We ran DFT (r2SCAN) on C15 ZrFe2 [Fd-3m] and found that its density of states N(E) averaged over approximately EF ± 0.2 eV is 0.578 states/eV per atom, its DOS spin polarization near EF is 4.90 % and its max. atomic spin moment ms is 2.440 μB. Experimentally, it has an ordered moment of 2.11 μB (single crystal, for Fe, 4.2 K, polarized and unpolarized neutron diffraction).

We ran DFT (PBEsol) on MoCoNiSi3 [R3m] (+1.6% biaxial strain in the (0001) plane) and found that its unit-cell parameter a is 3.839 Å, its lattice constant c is 19.25 Å, its ρ is 6.039 g cm⁻³, its mean NN distance is 2.349 Å, its shortest bond length from Ni to its first coordination sphere is 2.349 Å and its d_max from Ni to its first coordination shell is 2.481 Å.

When cubic Ca₃VO₄ [Pm3̄m] is calculated with DFT (PBE) (remark: doubtful), the electron effective mass m* is 1.40 m_e.

When BCT-ZnO is calculated with DFT (PBE), the calculated VBM–CBM gap is 0.90 eV. When ZnO (hexagonal) is measured, the band gap is 3.3 eV (4 K, direct).

We ran DFT (PBE) on monoclinic Ti₂MoPtSi₄ [Pm] (remark: doubtful: it includes the strain energy of another functional's geometry) and found that its formation energy is -0.45 eV per atom.

We ran GW (G₀W₀@PBE) on cubic NaPF₆ [Fm3̄m] and found that its calculated minimum vertical band gap is 12.34 eV.

We ran DFT (PBE) on orthorhombic ErCr₆Si₆ [Cmcm] and found that its formation energy is -0.37 eV per atom.

We ran AM05 on monoclinic VNbO₄ [P2₁] (nonmagnetic calculation) (remark: doubtful) and found that its energy difference E − EFM (reference initialized as FM) is 195.1 meV per V atom.

When monoclinic Nb₂Mo₂CN₃ [P2/m] is calculated with DFT (PBEsol), the calculated VBM–CBM gap is 0.00 eV.

We ran EAM (force field) on tetragonal CoPt₂Ni [I4̄m2] and found that its Hill-averaged shear modulus GH is 59.64 GPa, its modulus of elasticity (Hill average) is 164.6 GPa, its elastic stiffness constant C11 is 270.4 GPa, its elastic stiffness constant C12 is 206.8 GPa, its elastic stiffness constant C13 is 204.6 GPa and its elastic stiffness constant C33 is 279.9 GPa.

When cubic BaCaTi₂O₆ [Fm3̄m] (biaxial ε∥ = +1.5%, (111) plane) is calculated with DFT (PBEsol) (remark: doubtful: the result may have an error that comes from the set-up or the analysis), the hole effective mass (harmonic mean over directions) is 1.212 m_e.

We ran hybrid DFT (HSE06) on Cs2Pb2Cl3I3 [P-4m2] (at 3 GPa) and found that its calculated VBM–CBM gap is 2.33 eV.